TiRhNi2 (No. 123) by r²SCAN -> V/N 12.3 Å³/atom
cubic CdS (No. 216) by GGA-PBEsol -> V/N 24.8 Å³/atom [observed: volume = 24.81 Å³/atom (diffraction)]
BTaO4 (No. 216) by AM05 -> V/N 18.4 Å³/atom [observed: BTaO4 (I41/amd): volume = 8.82 Å³/atom (diffraction)]
TiSnTe (No. 129) by PET-OMat-S (machine-learned potential) (remark: without LO-TO splitting) -> ω_max(Γ) 233 1/cm
SrCaMgS3 (C2/c) by PBEsol+D3(BJ) -> directional harmonic mean hole mass ⟨1/mh*⟩⁻¹ 0.490 m0
SrTlB2O6 (No. 148) by HSE -> lowest optical phonon frequency at Γ (imaginary shown as negative) 104.1 1/cm
NaIF6 (No. 148) by PET-MAD-S 1.6+D3(BJ) (machine-learned potential) (remark: without LO-TO splitting) -> ω_max(Γ) 574 1/cm
Ba3InO (Pm-3m) by GGA-PBEsol -> direction-averaged ωp 3.334 eV, ρ0λ averaged over transport directions 15.89 10⁻¹⁶ Ω m², Poisson's ratio (Voigt–Reuss–Hill average) 0.284, longitudinal sound speed in the polycrystalline material 3.291 km/s, polycrystalline transverse sound velocity 1.808 km/s, θD from elastic constants 189.4 K
RePt3 (I4/mmm) by HSE -> θD from elastic constants 363.6 K
Al3PAs2 (P63mc) by PET-OMAD-S+D3(BJ) (machine-learned potential) -> elastic stiffness c44 30.59 GPa, Poisson's ratio (Voigt–Reuss–Hill average) 0.293, Vickers hardness HV from an empirical formula 5.627 GPa, longitudinal sound speed in the polycrystalline material 6.137 km/s, polycrystalline transverse sound velocity 3.321 km/s, θD from elastic constants 397.2 K
InGa4P5 (No. 160) by GFN1-xTB (tight binding) (remark: without LO-TO splitting) -> ω_max(Γ) 368 1/cm
Mg4CdZnS6 (No. 10) by HSE -> calculated Eg 2.51 eV
CaPt3Si (I4mm) by HSE -> lowest optical phonon frequency at Γ (imaginary shown as negative) 96.75 1/cm
PtZn2 (P-3m1) by r²SCAN (remark: doubtful) -> Fermi velocity averaged over the Fermi surface 8.322 10⁵ m/s
Ba3SrGe2Se8 (No. 6) by SG4 -> formation energy -1.33 eV/atom
Cs2ZnO2 (No. 139) by OFR2 -> directional harmonic mean hole mass ⟨1/mh*⟩⁻¹ 1.909 m0